* ScNbN<sub>2</sub>Br<sub>2</sub>, 2D sheet: DFT-PBE (remark: doubtful) ionization potential 6.9 eV
* ordered Hf<sub>0.25</sub>Zr<sub>0.5</sub>Ti<sub>0.25</sub>N (space group P2/m), +3.6% biaxial strain in the (001) plane, other dimensions held: DFT-r2SCAN mean distance to the nearest neighbour 2.284 Å, shortest distance from N to its first shell of neighbours 2.268 Å, longest distance from N to its first shell of neighbours 2.333 Å
* AlTaSe<sub>4</sub> (space group P-6m2): PBE+D3(BJ) formation energy -0.6 eV/atom
* Mg3Zn2O5 (space group R-3m): DFT-PBEsol formation energy -2.2 eV/atom
* Al<sub>8</sub>P<sub>2</sub>Bi<sub>3</sub>Sb<sub>3</sub> (space group P3m1): DFT-r2SCAN volume 28 Å³/atom
* anatase TiO2 (space group I41/amd), +3% biaxial strain in the (001) plane: GW (G0W0 from PBE) calculated band gap 3.3 eV [observed: unstrained TiO2 (anatase, I41/amd): band gap 3.2 eV (bulk value)]
* alpha-LiAlO<sub>2</sub> (space group R-3m), +2.4% biaxial strain in the (0001) plane: DFT-PBE energy relative to the unstrained cell 13.35 meV/atom, mean in-plane stress, positive in tension 10.29 GPa
* Mo<sub>4</sub>N<sub>3</sub> (space group I4/mmm): SevenNet-0 (machine-learned potential) formation energy -0.4 eV/atom
* InFeNP (space group Pmm2), +3% biaxial strain in the (001) plane: DFT-PBEsol density of states within about 0.2 eV of the Fermi level 0.637 states/eV per atom, mean Fermi velocity 3.322 10⁵ m/s, energy relative to the unstrained cell 17.53 meV/atom, mean in-plane stress, positive in tension 5.850 GPa
* SrCaO2 (space group P4/mmm): MACE-MPA-0 (machine-learned potential) volume 16 Å³/atom
* Al2PAs (space group P-4m2): DFT-PBE volume 22 Å³/atom
* Ge<sub>3</sub>C<sub>2</sub> (space group Imm2), at 4 GPa: GFN1-xTB (tight binding) density of states within about 0.2 eV of the Fermi level 0.131 states/eV per atom
* ordered Hf<sub>0.25</sub>Zr<sub>0.75</sub>S<sub>2</sub> (space group C2/c): DFT-PBE electron effective mass 0.76 m_e
* LiF (space group Fm-3m): r2SCAN+D4 (remark: doubtful) hole mass (harmonic mean over directions) 2.366 m_e
* HgMg<sub>2</sub>SeTe<sub>2</sub> (space group P3m1), +1.2% biaxial strain in the (0001) plane: GW (G0W0 from PBE) calculated smallest direct gap 0.864 eV
* CdBr<sub>2</sub>, 2D sheet, +1.5% biaxial strain in its plane: DFT-PBE energy relative to the unstrained cell 1.997 meV/atom, mean in-plane stress, positive in tension 0.499 N/m
* CeAsS (space group P4/nmm): DFT-r2SCAN (remark: doubtful: it includes the strain energy of another functional's geometry) formation energy -1.8 eV/atom
* LaYAu2Bi4 (space group P4mm), +2% uniaxial strain along [100], other dimensions held: DFT-PBEsol density of states within about 0.2 eV of the Fermi level 0.425 states/eV per atom, energy relative to the unstrained cell 2.875 meV/atom, uniaxial stress, positive in tension 1.787 GPa
* Cd<sub>2</sub>ZnSeTe<sub>2</sub> (space group Imm2), +2.25% shear strain between [010] and [001]: HSE06@PBE calculated smallest direct gap 1.487 eV
* SiCO<sub>4</sub> (space group C222<sub>1</sub>): DFT-PBE electron effective mass 0.57 m_e
* CoAgSi<sub>2</sub>As<sub>2</sub> (space group R3m): MACE-MPA-0 (machine-learned potential) lowest optical phonon at the zone centre (negative if imaginary) -47.63 cm⁻¹
* TmLi<sub>2</sub>In (space group Fm-3m), on the lattice of TmAu2In: DFT-PBEsol mean distance to the nearest neighbour 2.980 Å, mean distance from the Li site to its 8 nearest neighbours 2.980 Å
* HgAuAlO4 (space group R3m): SevenNet-l3i5 (machine-learned potential) (remark: without LO-TO splitting) highest zone-center phonon 645 cm-1
* SrMg (space group Pm-3m), at 4 GPa: DFT-PBE volume 31 Å³/atom
* Ta<sub>2</sub>Nb<sub>2</sub>CN<sub>3</sub> (space group P3m1): PET-OMat-S (machine-learned potential) elastic constant C44 149.5 GPa
* V3GeN (space group Cmcm): DFT-PBEsol density of states within about 0.2 eV of the Fermi level 0.764 states/eV per atom
* Pt<sub>2</sub>Mg<sub>3</sub> (space group P6<sub>3</sub>/mmc): DFT-PBEsol density 7.819 g/cm³, mean distance to the nearest neighbour 2.641 Å, lattice constant a 4.267 Å, lattice constant c 12.47 Å, mean distance from the Mg site to its first shell of neighbours 2.927 Å
* YAlO<sub>3</sub> (space group R32): RPBE calculated smallest direct gap 4.412 eV
* SrCaTiSnO<sub>6</sub> (space group P4mm): DFT-PBEsol (remark: without LO-TO splitting) highest zone-center phonon 777 cm-1
* Fe<sub>2</sub>HgZn<sub>4</sub> (space group P2/m): DFT-PBE largest spin moment on one atom 2.220 μB
* ZrS (space group P4/nmm), +1% biaxial strain in the (100) plane: DFT-r2SCAN volume 18 Å³/atom [observed: unstrained ZrS (P4/nmm): volume 19.88 Å³/atom (diffraction)]
* PbTiO3 (space group Amm2), +1% biaxial strain in the (001) plane: DFT-PBE volume 13 Å³/atom [observed: unstrained PbTiO3 (P4mm): volume 12.66 Å³/atom (90 K, diffraction)]